Simulation summary

strontium manganate(VI) in No. 14 was studied in r2SCAN+U (remark: without LO-TO splitting), where its highest phonon wavenumber at q = 0 (without LO–TO splitting) equals 941 cm^-1. Within r2SCAN+rVV10, MnGeSe3 in No. 11 (remark: without LO-TO splitting) is found to have a highest phonon wavenumber at q = 0 (without LO–TO splitting) of 260 cm^-1. In4AsP3 in No. 38 was studied in r2SCAN+rVV10 (remark: without LO-TO splitting), where its highest phonon wavenumber at q = 0 (without LO–TO splitting) equals 326 cm^-1. Within r2SCAN, SrTaSbO6 in No. 163 (remark: without LO-TO splitting) is found to have a highest phonon wavenumber at q = 0 (without LO–TO splitting) of 735 cm^-1. Within r2SCAN, rock-salt LuS in Fm-3m (remark: without LO-TO splitting) is found to have a highest phonon wavenumber at q = 0 (without LO–TO splitting) of 281 cm^-1. Ruddlesden-Popper Ba2ZrS4 was studied in r2SCAN+rVV10 (remark: without LO-TO splitting), where its highest phonon wavenumber at q = 0 (without LO–TO splitting) equals 367 cm^-1. MgRuO4 in No. 13 was studied in PBEsol+U (remark: without LO-TO splitting), where its highest phonon wavenumber at q = 0 (without LO–TO splitting) equals 797 cm^-1. BaCa2O3 in No. 164 was studied in r2SCAN (remark: without LO-TO splitting), where its highest phonon wavenumber at q = 0 (without LO–TO splitting) equals 490 cm^-1. Within r2SCAN+rVV10, BaIn2Se4 in No. 97 (remark: without LO-TO splitting) is found to have a highest phonon wavenumber at q = 0 (without LO–TO splitting) of 243 cm^-1. Within r2SCAN, BaPbF6 in R-3m (remark: has imaginary modes; without LO-TO splitting) is found to have a highest phonon wavenumber at q = 0 (without LO–TO splitting) of 530 cm^-1. NOTT-400 (C16H8O10Sc2) was studied in r2SCAN+rVV10 (remark: has imaginary modes; without LO-TO splitting), where its highest phonon wavenumber at q = 0 (without LO–TO splitting) equals 3850 cm^-1. Within r2SCAN, zircon-type hafnium orthosilicate (remark: without LO-TO splitting) is found to have a highest phonon wavenumber at q = 0 (without LO–TO splitting) of 1026 cm^-1. Experiment gives it a highest zone-centre phonon of 1022 cm⁻¹ (powder, Raman spectroscopy).